First-principles data

PBEsol run on cubic lutetium nickel selenide LuNi6Se8 (Fm-3m, cubic), on the lattice of LuCu6Se8 finished: density of states within about 0.4 eV of the Fermi energy = 1.095 states/eV per atom
r²SCAN run on orthorhombic Ta4IrAg3 intermetallic (Pmmm, orthorhombic) finished: theoretical density = 15.31 g/cc, average nearest-neighbor distance ⟨dNN⟩ = 2.818 Å, lattice parameter a = 4.066 Å, b = 4.166 Å, c lattice constant = 7.937 Å, mean distance d_avg of the 12 nearest atoms from the Ag site = 2.884 Å
HSE06 run on rhombohedral Ba2BiSbO6 (R-3, rhombohedral) finished: cell volume per atom = 16 Å3/atom [experiment: volume = 15.66 Å³/atom (diffraction)]
r²SCAN run on tetragonal mercury sulfide HgS (P4_2/mnm, tetragonal) finished: relative energy vs. the R3m polymorph = 30.20 meV per atom
rVV10 run on C12H4F4Cl2O2 (P-1) finished: bulk elastic modulus = 12 GPa
SevenNet-0 (machine-learned potential) run on ScZn3AlO6 (R3m), -0.75% biaxial strain in the (11-20) plane finished: energy relative to the unstrained structure = 0.941 meV per atom, direction-averaged in-plane stress σip (positive for tension) = -1.717 GPa
BEEF-vdW run on tetragonal CrPd5Cu2 intermetallic (I4/mmm, tetragonal), on the lattice of CrNi5Cu2 finished: net spin moment = 0.3 μ_B/atom
revTPSS run on TiP (I41md) finished: net spin moment = 0.2 μ_B/atom
PBEsol run on orthorhombic vanadium boride V5B6 (Cmmm, orthorhombic), +2.4% biaxial strain in the (001) plane finished: cell volume per atom = 9 Å3/atom
r2SCAN+rVV10 run on rhombohedral magnesium nickel tin oxide MgNiSn2O6 (R3, rhombohedral) (remark: doubtful: it includes the strain energy of another functional's geometry) finished: formation energy = -2.0 eV per atom
LDA run on tetragonal rubidium copper gold carbide Rb2CuAuC4 (P4/mmm, tetragonal) finished: formation energy = 0.5 eV per atom
r²SCAN run on Rb2MnF6 (P63mc), no spin finished: lattice parameter a = 5.859 Å, c lattice constant = 9.564 Å, theoretical density = 3.970 g/cc, average nearest-neighbor distance ⟨dNN⟩ = 2.063 Å [experiment: Rb2MnF6 (P63mc): a = 5.855, c = 9.503 Å (diffraction); Rb2MnF6 (hexagonal, K2MnF6 type, P63mc): density = 3.98 g/cm³ (X-ray density)]
r²SCAN run on MoIr3Co2 (P-6m2) finished: density of states within about 0.2 eV of the Fermi energy = 0.626 states/eV per atom, spin polarisation of the electronic states near the Fermi level = -29.12 %, largest single-site spin moment (m_max) = 2.028 Bohr magnetons
r²SCAN run on Sr2Al2Se5 (Ima2) finished: calculated smallest valence-to-conduction band gap at the same k-point = 0.741 eV
r²SCAN run on antifluorite Mg2Sn (remark: without LO-TO splitting) finished: highest optical phonon frequency at Γ = 224 cm-1 [experiment: highest zone-centre phonon = 221 cm⁻¹ (antifluorite, ceramic, 300 K, Raman spectroscopy)]
PBEsol run on orthorhombic Pd2Au2In3Sn intermetallic (Pmm2, orthorhombic), on the lattice of Ni2Au2In3Sn finished: average nearest-neighbor distance ⟨dNN⟩ = 2.697 Å, mean distance d_avg of the 9 nearest atoms from the Pd site = 2.753 Å
MACE-MPA-0 (machine-learned potential) run on Ba2NiLi3Si2 (P3m1) finished: lowest optical phonon frequency at Γ (imaginary shown as negative) = 35.42 cm-1
EAM (force field) run on tetragonal MgZr2Pt9 intermetallic (P4/mmm, tetragonal), +2% biaxial strain in the (110) plane, other dimensions held finished: energy relative to the unstrained structure = 13.07 meV per atom, direction-averaged in-plane stress σip (positive for tension) = 5.843 GPa
r²SCAN run on trigonal lithium tungsten fluoride Li2WF6 (P-31m, trigonal), P-31m order with 33% unlike pairs finished: theoretical density = 5.376 g/cc, average nearest-neighbor distance ⟨dNN⟩ = 2.001 Å, lattice parameter a = 5.742 Å, c lattice constant = 6.744 Å
optB86b-vdW run on Pt2NiTi3 (R3m) (remark: doubtful: it includes the strain energy of another functional's geometry) finished: formation energy = -0.4 eV per atom
SevenNet-l3i5 (machine-learned potential) run on Nb2Co4Pt3 (P-3m1) finished: lowest optical phonon frequency at Γ (imaginary shown as negative) = 27.54 cm-1
PBEsol run on orthorhombic ordered In0.6Ga0.4P0.4As0.6 (Imm2, orthorhombic), -3.6% biaxial strain in the (010) plane finished: energy relative to the unstrained structure = 27.21 meV per atom, direction-averaged in-plane stress σip (positive for tension) = -4.895 GPa
HSE06 run on rhombohedral Nb2Ru3Sn2 intermetallic (R3m, rhombohedral), +1.5% shear strain between [1-100] and [11-20] finished: calculated energy band gap = 0.7 eV
r2SCAN+D3(BJ) run on CSe2 (R-3c) finished: formation energy = 0.7 eV per atom
r²SCAN run on tetragonal Sb2AlP2As (I4/mmm, tetragonal) finished: cell volume per atom = 21 Å3/atom
PBEsol+SOC run on Al3Mo2Cu (P4/mmm) finished: density of states within about 0.2 eV of the Fermi energy = 0.535 states/eV per atom
r²SCAN run on V2GaS4 (Fd-3m) (remark: not the ground state) finished: theoretical density = 3.861 g/cc, average nearest-neighbor distance ⟨dNN⟩ = 2.349 Å, lattice parameter a = 10.10 Å, mean distance d_avg of the 6 nearest atoms from the V site = 2.460 Å
OFR2 run on hexagonal Au5Cu intermetallic (P-62m, hexagonal) finished: cell volume per atom = 16 Å3/atom
HSE06 run on MgVS2 (C2/m) finished: calculated energy band gap = 2.6 eV
rVV10 run on triclinic C28H26N4S4 (P-1, triclinic), at 3 GPa (remark: doubtful: the cell isn't fully relaxed) finished: lowest optical phonon frequency at Γ (imaginary shown as negative) = 48.02 cm-1
TASK run on orthorhombic ordered Mg0.2Cd0.2Zn0.6Se (Imm2, orthorhombic) finished: me* = 0.19 m0
HSE06 run on monoclinic Cd3Hg3TeS3Se2 (Cm, monoclinic) finished: calculated smallest valence-to-conduction band gap at the same k-point = 0.483 eV